Formula & Symmetry & Case & Method & Remark & Result & measured \\
\hline
LiSrPO4 & P61 & - & a learned potential, quasi-harmonic to first order, on a structure that the potential relaxed and DFT didn't & - & MLIP-predicted CLTE at T = 300 K, averaged over the three axes 11.9 ×10⁻⁶ K⁻¹; mean linear thermal expansion coefficient from 300 to 1000 K predicted by a machine-learning potential 13.8 ×10⁻⁶ K⁻¹; Grüneisen γ (300 K, ML potential) 1.20; MLIP-predicted isochoric thermal pressure coefficient at 300 K 2.67 MPa/K; α_a(300 K) from a machine-learned interatomic potential 12.2 ×10⁻⁶ K⁻¹; coefficient of thermal expansion in the b direction at 300 K calculated with a machine learning interatomic potential 12.2 ×10⁻⁶ K⁻¹ & - \\
(110)-oriented K2O5Ti2 surface & C2/m, no. 12 & - & r²SCAN & - & E_surf 0.6 J m-2 & - \\
Ni3O8 & R-3, no. 148 & - & r²SCAN & - & bulk elastic modulus 145 GPa & - \\
Ti2ZnAl & P4/mmm & (001) surface & r²SCAN & - & E_surf 2.0 J m-2 & - \\
BiCo2O6 & P-31m, no. 162 & - & r²SCAN & metallic, and in good metals electrons carry most of the heat & Debye velocity v_D 3.75 km s⁻¹; maximum speed of sound in any direction 6.47 km s⁻¹; lowest elastic wave velocity along any direction 2.89 km s⁻¹; Z_ac (polycrystalline) 42.5 MRayl; minimum lattice thermal conductivity at 300 K (Cahill model) 1.23 W/(m·K) & - \\
Mg6O8Si & Fm-3m, no. 225 & - & the RPA on formation and cohesion (on r²SCAN's orbitals) & - & cohesive energy E_coh from ACFDT-RPA 5.22 eV/atom; RPA formation energy -3.06 eV/atom & - \\
half-Heusler PdSbY & F-43m, no. 216 & - & r²SCAN & - & energy of the PbFCl-type phase relative to this phase 113 meV per atom & - \\
Ag2MgSiTe4 & I-42m, no. 121 & - & AFQMC on cohesion (against r²SCAN+rVV10) & - & AFQMC correction to E_coh -0.13 eV/atom & - \\
wolframite-type InO4V & - & - & the RPA on the volume (on r²SCAN's orbitals) & - & RPA atomic volume 10.99 Å3/atom & InO4V (Cmcm): volume 13.53 Å³/atom (diffraction) \\
Au3Bi2K3 & R-3m, no. 166 & - & r²SCAN+rVV10 & - & bulk elastic modulus 24 GPa & - \\
C6F4O2 & P21/c, no. 14 & - & r²SCAN+rVV10 & - & bulk elastic modulus 15 GPa & - \\
(20-1)-oriented CaI4Li2 surface & C2/m, no. 12 & - & r²SCAN+rVV10 & - & E_surf 0.2 J m-2 & - \\